First-principles data

compound & space group & theory & incompressibility [GPa] & experiment \\
\hline
Sn4SeS7 & P3m1 & rVV10 & 36 & - \\
PbSrSi$_2$O$_6$ & P4/mmm, no. 123 & MACE-MPA-0 (machine-learned potential) & 178 & - \\
Re$_2$YGeC & Cmcm, no. 63 & MACE-MPA-0 (machine-learned potential) & 162 & - \\
ordered PbSi$_{1.5}$Ge$_{2.5}$ & Imm2, no. 44 & PET-OMAD-S (machine-learned potential) & 57 & - \\
Mo$_2$W$_2$TaC$_5$ & P3m1, no. 156 & PBEsol & 371 & - \\
antiperovskite Ca$_3$GeN & - & PET-OMat-S (machine-learned potential) & 53 & - \\
Cd4TeS3 & P-43m & Stillinger-Weber (force field) & 56 & - \\
ReMo$_2$ & Fmmm, no. 69 & PET-OMAD-S (machine-learned potential) & 291 & - \\
WVN$_2$ & P-6m2, no. 187 & PBE & 352 & - \\
zinc blende TaC & - & PBEsol & 238 & TaC (Fm-3m): bulk modulus 344 GPa (room-temperature experiment of Brown et al. 1966) \\
AgNa$_2$LiO$_2$ & C2/c, no. 15 & MACE-MPA-0 (machine-learned potential) & 42 & - \\
Al$_2$Mo$_3$Ti$_3$C$_4$ & P3m1, no. 156 & MACE-MPA-0 (machine-learned potential) & 171 & - \\
Ge$_7$C & P-43m, no. 215 & GFN1-xTB (tight binding) & 84 & - \\
ordered Zr$_{0.25}$Hf$_{0.5}$Ti$_{0.25}$N & Cm, no. 8 & MACE-MPA-0 (machine-learned potential) & 264 & - \\
rock salt ZrC & Fm-3m, no. 225 & SevenNet-l3i5 (machine-learned potential) & 224 & bulk modulus 209 GPa (ultrasonic) \\
TiZrN & Cmmm, no. 65 & PET-OMAD-S (machine-learned potential) & 183 & - \\
Ag$_4$Li$_4$S$_3$O & Imm2, no. 44 & SevenNet-0 (machine-learned potential) & 36 & - \\
Zr2TiNbN4 & C2/m & PET-MAD-S 1.6 (machine-learned potential) & 228 & - \\
NbTiCN & P-6m2, no. 187 & PET-OMat-S (machine-learned potential) & 215 & - \\
BiSbSe2Te & R3m & MACE-MPA-0+D3(BJ) (machine-learned potential) & 37 & BiSbSe2Te (alloy, R-3m): bulk modulus 46.5 GPa (high-pressure X-ray diffraction) \\
TaHfC$_2$ & P-4m2, no. 115 & PBEsol & 203 & - \\
Sn6MgZnO8 & P1 & MACE-MPA-0 (machine-learned potential) & 27 & - \\
CdInAlO4 & Imma & MACE-MPA-0 (machine-learned potential) & 142 & - \\
ordered AlP$_{0.4}$As$_{0.6}$ & Imm2, no. 44 & PET-OMat-S (machine-learned potential) & 73 & - \\
beta-Co & - & EAM (force field) & 176 & bulk modulus 182 GPa (300 K) \\
Sn$_2$TiS$_6$ & C2/m, no. 12 & PET-MAD-S 1.6+D3(BJ) (machine-learned potential) & 38 & - \\
Pd$_6$SiGe$_2$ & P-6, no. 174 & MACE-MPA-0 (machine-learned potential) & 147 & - \\
ordered MgCl$_{1.5}$Br$_{0.5}$ & P-6m2, no. 187 & PBEsol & 35 & - \\
TiNi$_2$Zn$_2$SiO$_8$ & Imm2, no. 44 & PBEsol & 197 & - \\
CuAuZr$_2$Hf$_2$ & C2/m, no. 12 & PET-MAD-S 1.6 (machine-learned potential) & 106 & - \\
ordered Si$_{0.5}$Sn$_{0.5}$ & Fm-3m, no. 225 & r2SCAN & 74 & - \\
ordered Sn$_{0.5}$Ge$_{0.5}$O$_2$ & P2$_1$/c, no. 14 & r2SCAN & 252 & - \\